DFT results

Substitutional vanadium on the Mo site in MoCu2Se4 (space group I-42m) (1 of 5 replaced) was studied in vdW-DF2, where its calculated widest band gap in the vicinity of the Fermi level equals 0.820 eV and its calculated E_gap (HOMO-LUMO) equals 0.000 eV.
Measurements on undoped SrBi2O6 (P-31m) find an optical gap of 1.93 eV (diffuse reflectance). Mg substituting for Bi in SrBi2O6 (space group P-31m) (1 in 6) was studied in DD-PBE0, where its calculated widest band gap in the vicinity of the Fermi level equals 2.801 eV, its calculated E_gap (HOMO-LUMO) equals 2.801 eV, its net spin magnetisation per cell equals 3 μ_B and its maximum spin magnetic moment on a single atom equals 0.431 μ_B.
Experiment gives ZnS0.4Se0.6 (alloy, F-43m) a band gap of 2.83 eV (film, optical transmittance). Within DD-RSH-CAM, substitutional Cu on the Zn site (site 3 of 3) in ordered ZnS0.4Se0.6 (space group Cm) (1 of 15 replaced) (remark: doubtful: the run may have ended in a false, metastable or unconverged electronic or spin state) is found to have a calculated widest band gap in the vicinity of the Fermi level of 2.412 eV, a calculated E_gap (HOMO-LUMO) of 0.000 eV, a net spin magnetisation per cell of 0.000 μ_B and a maximum spin magnetic moment on a single atom of 0.028 μ_B.
Experimentally, undoped SiC (2H, P63mc) has a band gap of 3.3 eV (indirect). Substitutional vanadium on the Si site in wurtzite SiC (1 of 18 replaced) was studied in r2SCAN meta-GGA, where its calculated widest band gap in the vicinity of the Fermi level equals 1.256 eV and its calculated E_gap (HOMO-LUMO) equals 0.000 eV.
Within HSE06 hybrid DFT, Na substituting for Mg in Mg2CuAlSe4 (space group I-42m) (1 in 8) is found to have a calculated widest band gap in the vicinity of the Fermi level of 2.701 eV and a calculated E_gap (HOMO-LUMO) of 0.000 eV.
Substitutional Cl on the Se site in Pt3Rb2Se4 (space group Fmmm) (Cl doping level: 25%) was studied in HSE06 hybrid DFT, where its calculated widest band gap in the vicinity of the Fermi level equals 0.757 eV and its calculated E_gap (HOMO-LUMO) equals 0.000 eV.
When undoped Mg2SiO4 (forsterite, Pnma) is measured, the band gap is 8.8 eV. Substitutional Pb on the Si site in ringwoodite (Mg2SiO4) (1 of 8 replaced) was studied in DD-r2SCANH, where its calculated widest band gap in the vicinity of the Fermi level equals 6.396 eV and its calculated E_gap (HOMO-LUMO) equals 6.396 eV.
A neutral Be vacancy defect (site 1 of 2) in Be2H3BO5 (space group P1) (33-site supercell) was studied in DFT-LDA, where its calculated widest band gap in the vicinity of the Fermi level equals 4.926 eV and its calculated E_gap (HOMO-LUMO) equals 0.045 eV.